Simulation summary

| Compound | Space group | System | Method | Remark | Result | observed |
|---|---|---|---|---|---|---|
| θ-tantalum(III) nitride | P-6m2 | - | PET-OMat-S (machine-learned potential) | - | atomic volume 11.0 Å³ per atom | volume = 10.78 Å³/atom (diffraction) |
| Al3P2Sb | I-4m2 | - | GLLB-SC | doubtful | hole effective mass mh* harmonically averaged over directions 0.380 m0 | - |
| Li2PtAl | F-43m | - | LDA | - | density of states within about 0.2 eV of the Fermi energy 0.333 states/eV per atom; avg. Fermi velocity vF 8.746 10⁵ m/s | - |
| Ga3Ni2 | P-3m1 | - | PBE | - | atomic volume 14.1 Å³ per atom | volume = 13.89 Å³/atom (diffraction) |
| IrPd3 | Pm-3m | - | LDA (VWN) | - | density of states within about 0.4 eV of the Fermi energy 1.429 states/eV per atom | - |
| ordered Sn0.375Si0.625 | P-43m | - | PBEsol | - | computed Eg 0.43 eV | - |
| hcp zinc metal | - | - | WC | - | density of states within about 0.2 eV of the Fermi energy 0.163 states/eV per atom; directionally averaged bare plasma frequency 9.360 eV; ħω_p,ab 8.379 eV; ħω_p,c 11.06 eV; bulk resistivity × MFP, directional mean 9.091 10⁻¹⁶ Ω m²; resistivity–mean free path product in the basal plane 10.87 10⁻¹⁶ Ω m² | plasma energy = 10.01 eV, plasma energy = 10 eV |
| hexagonal titanium diboride | - | at 5 GPa | PBEsol | - | relative volume change -1.824 % | - |
| wurtzite cadmium(II) telluride | - | - | r2SCAN+D3(BJ) | - | atomic volume 34.3 Å³ per atom | CdTe (F-43m): volume = 34.01 Å³/atom (diffraction) |
| MgCd2Se3 | P3m1 | - | PBEsol | - | second-order elastic constant C33 79.18 GPa; second-order elastic constant C44 13.21 GPa; Poisson's ratio (Voigt–Reuss–Hill average) 0.363; speed of sound (longitudinal, polycrystalline) 3.809 km/s; speed of sound (shear waves, polycrystal) 1.764 km/s; ΘD (elastic) 195.9 K | - |
| zinc-blende ZnS | F-43m | -3% biaxial strain in the (001) plane | PET-OMAD-S (machine-learned potential) | - | atomic volume 18.7 Å³ per atom | unstrained ZnS (F-43m): volume = 19.84 Å³/atom (diffraction) |
| TiAgIrAl | F-43m | on the lattice of TiRuIrAl | LDA | - | density of states within about 0.2 eV of the Fermi energy 0.822 states/eV per atom; avg. Fermi velocity vF 2.803 10⁵ m/s | - |
| rock-salt sodium fluoride | Fm-3m | at 3 GPa | PBEsol | - | computed Eg 6.47 eV | NaF (NaCl structure, Fm-3m) at ambient pressure: band gap = 11.6 eV |
| VZn3 | Pm-3m | - | LDA | without LO-TO splitting | highest Γ-point phonon frequency 288 cm⁻¹ | - |
| Ba2HfO4 | I4/mmm | - | PET-OMAD-S (machine-learned potential) | - | B0 114 GPa | - |
| Ta3AlC | Pm-3m | - | LAK | - | density of states within about 0.2 eV of the Fermi energy 1.284 states/eV per atom | - |
| hexagonal-diamond Ge | P63/mmc | - | Tersoff (force field) | - | atomic volume 22.6 Å³ per atom | Ge (Fd-3m): volume = 22.64 Å³/atom (298 K, diffraction) |
| zinc-blende InP | F-43m | - | PBEsol | - | second-order elastic constant C44 43.28 GPa; Poisson's ratio (Voigt–Reuss–Hill average) 0.293; hardness (Vickers, empirical estimate) 4.873 GPa; speed of sound (longitudinal, polycrystalline) 4.800 km/s; speed of sound (shear waves, polycrystal) 2.599 km/s; ΘD (elastic) 294.0 K | C44 = 46 GPa, Poisson's ratio = 0.37 (zincblende, single crystal, 300 K, stress and strain within (111) plane, derived from measured elastic constants, ultrasound velocity), Knoop hardness = 5.4 GPa, longitudinal speed of sound = 5.13 km/s, transverse speed of sound = 3.08 km/s, Debye temperature = 321 K (zincblende, 0 K) |
| Al2InN3 | P-3m1 | - | PBEsol | - | B0 229 GPa | - |
| zinc-blende gallium monoarsenide | - | -2% biaxial strain in the (001) plane | Tersoff (force field) | - | atomic volume 22.0 Å³ per atom | unstrained GaAs (F-43m): volume = 22.59 Å³/atom (diffraction) |
| cubic boron monoarsenide | - | at 6 GPa | GFN1-xTB (tight binding) | - | hole effective mass mh* harmonically averaged over directions 0.203 m0 | - |
| K2CdCl4 | I4/mmm | - | PET-OMat-S (machine-learned potential) | - | B0 20 GPa | - |
| CoNiSn2 | P4/mmm | - | r²SCAN | - | second-order elastic constant C13 113.4 GPa; second-order elastic constant C33 179.5 GPa; second-order elastic constant C44 14.30 GPa; directionally averaged bare plasma frequency 4.795 eV; ħω_p,ab 4.993 eV; ħω_p,c 4.374 eV | - |
| Sc2SN | P4/mmm | - | PET-OMAD-S (machine-learned potential) | doubtful: the cell and its end members may not have kept one structure | ScS–ScN mixing energy (Fm-3m endmembers as reference) 292.7 meV atom⁻¹ | - |
| potassium metatantalate (KTaO3) | Pm-3m | +2.4% biaxial strain in the (001) plane, other dimensions held | PBE | - | computed Eg 1.95 eV | unstrained KTaO3 (Pm-3m): band gap = 3.4 eV |
| GaBP2 | P-4m2 | +1% biaxial strain in the (001) plane | PBEsol | - | lattice parameter a 3.507 Å; lattice parameter c 5.102 Å; theoretical density 3.770 g cm⁻³; average nearest-neighbor distance 2.114 Å; d_min(B–first shell) 2.053 Å; largest B–ligand distance in the first coordination shell 2.053 Å | - |
| TaRhRu2 | P4/mmm | - | r²SCAN | - | computed Eg 0.00 eV | - |
| face-centered cubic elemental potassium | - | - | r²SCAN | doubtful: it includes the strain energy of another functional's geometry | structural energy difference ΔE relative to the bcc phase 2.00 meV atom⁻¹ | - |
| Ge5Si | P3m1 | +0.75% biaxial strain in the (11-20) plane | PBEsol | - | atomic volume 22.7 Å³ per atom | - |
| ordered CdS0.5Te0.5 | P-4m2 | -0.75% biaxial strain in the (001) plane | PBEsol | - | shear modulus (VRH average) 14.70 GPa; Hill Young's modulus EH 40.23 GPa; second-order elastic constant C11 77.65 GPa; second-order elastic constant C12 31.10 GPa; second-order elastic constant C13 44.57 GPa | - |
| CdS | P63mc | on the lattice of CdSe | r2SCAN+D3(BJ) | - | computed smallest direct gap 1.329 eV | unstrained CdS (wurtzite, P63mc): band gap = 2.45 eV (direct) |
| WNbCSi | P3m1 | - | PET-MAD-S 1.6 (machine-learned potential) | - | formation energy per atom -0.29 eV atom⁻¹ | - |